Simulation summary

rhombohedral Pb2Cd2SnSe5 in R-3m
functional: HSEsol
computed Eg^dir: 0.848 eV

triclinic ZrS2I2 in P-1, isolated sheet, 3 layers
functional: HSE06+D3
computed Eg^dir: 2.212 eV

trigonal HgBr2 in P-3m1, isolated sheet, 2 layers
functional: DFT (LDA)
computed Eg^dir: 1.775 eV
measured: bulk HgBr2 (Cmc21): band gap 3.3 eV

orthorhombic BaSrZnP2 in Cmc21, (0 1 0) surface, 8.3 Å film
functional: hybrid DFT (HSE06)
computed Eg^dir: 1.225 eV

orthorhombic CaZnO2 in Pnma, (0 0 1) surface, 5.3 Å film
functional: DFT-PBEsol
computed Eg^dir: 2.602 eV

tetragonal ordered In0.5Al0.5Bi in I-42d, (1 1 0) surface, 9.3 Å film
functional: hybrid DFT (HSE06)
computed Eg^dir: 0.904 eV

rhombohedral Ca2LaBiO6 in R-3, (11-20) surface, 12.0 Å film
functional: HISS+SOC
computed Eg^dir: 3.984 eV

orthorhombic MgCd2SSe2 in Imm2
functional: GW (G₀W₀@PBEsol)
computed Eg^dir: 2.134 eV

hexagonal FrYO2 in P63/mmc, (11-20) surface, 5.3 Å film
functional: HISS
computed Eg^dir: 2.877 eV

tetragonal In2AsBi in I-42d, (1 1 0) surface, 9.2 Å film
functional: hybrid DFT (HSE06)
computed Eg^dir: 0.986 eV

orthorhombic Pb2SnS3 in Pmmn, (0 1 0) surface, 18.6 Å film
functional: DFT (r2SCAN)
computed Eg^dir: 1.481 eV

MgAg2SiS4 in I-42m
functional: HSEsol
computed Eg^dir: 2.605 eV

BeTlBr3 in C2/m, (001) surface, 21.7 Å film
functional: DFT (r2SCAN)
computed Eg^dir: 4.202 eV

rhombohedral ordered PbSe0.5Te0.5 in R3m, (11-20) surface, 4.3 Å film
functional: hybrid DFT (HSE06)
computed Eg^dir: 1.724 eV
measured: bulk PbSe0.5Te0.5 (alloy, Fm-3m): band gap 0.3 eV (300 K, optical gap)

hexagonal SrAl2As2 in P63/mmc
functional: hybrid DFT (HSE06)
computed Eg^dir: 1.366 eV
mh* (harmonic average over directions): 0.179 m0

vacancy-ordered double perovskite K2TiCl6 in Fm-3m, (111) surface, 16.9 Å film
functional: HISS
computed Eg^dir: 4.211 eV

monoclinic YAgSSe in P21, (1 0 0) surface, 12.5 Å film
functional: DFT-PBEsol
computed Eg^dir: 1.602 eV

CdHg4Se3Te2 in Imm2, (100) surface, 8.9 Å film
functional: DFT (r2SCAN)
computed Eg^dir: 0.844 eV

FrAt in Pm-3m
functional: LAK
computed Eg^dir: 2.904 eV

trigonal SrSiV2O8 in P-3, (10-10) surface, 9.2 Å film
functional: hybrid DFT (HSE06)
computed Eg^dir: 4.610 eV

trigonal ordered GaP0.5Sb0.5 in P3m1, (11-20) surface, 4.1 Å film
functional: DFT (LDA)
computed Eg^dir: 1.596 eV

CaAuBiSe3 in P21/m, (010) surface, 4.0 Å film
functional: GW (G₀W₀@PBEsol)
computed Eg^dir: 2.766 eV

hexagonal Y2LuScO6 in P-6m2
functional: SCAN+rVV10
computed Eg^dir: 3.694 eV

PbCl2, (001) thin film, about 9 Å thick, with Br for the outermost Cl
functional: HSE06@PBE
computed Eg^dir: 4.432 eV

orthorhombic IrGeP in Pmn21
functional: HISS
computed Eg^dir: 1.348 eV
mh* (harmonic average over directions): 0.210 m0

monoclinic KGeF2Cl in P21/m, (0 1 0) surface, 11.7 Å film
functional: HISS
computed Eg^dir: 5.233 eV

rhombohedral BiSbSeTe2 in R-3m, isolated sheet, 2 layers
functional: HISS+SOC
computed Eg^dir: 0.404 eV

hexagonal SrNiO3 in P63mc, (10-10) surface, 13.9 Å film
functional: hybrid DFT (HSE06)
computed Eg^dir: 3.339 eV

tetragonal CsNaPo in P4/nmm, (1 0 0) surface, 5.4 Å film
functional: HSEsol
computed Eg^dir: 2.058 eV

CsScGeBr6 in P312, (11-20) surface, 3.5 Å film
functional: SG4
computed Eg^dir: 2.800 eV

monoclinic Cs2HfCl4Br2 in C2/m, (0 0 1) surface, 12.2 Å film
functional: DFT (r2SCAN)
computed Eg^dir: 4.241 eV

rhombohedral ZnO in R3m, (11-20) surface, 8.1 Å film
functional: DFT (r2SCAN)
computed Eg^dir: 1.707 eV
measured: bulk ZnO (P63mc): band gap 3.2 eV (300 K)